First-principles data

AgCuY2Sr2SeSTe4 (Cm), 2 + 2 superlattice / MS1 / computed band gap: 1.05 eV
chalcopyrite MgSiP2 (I-42d) / r2SCANh / computed band gap: 2.08 eV; vs experimental value: band gap 2.34 eV (chalcopyrite, UV-vis-NIR transmittance)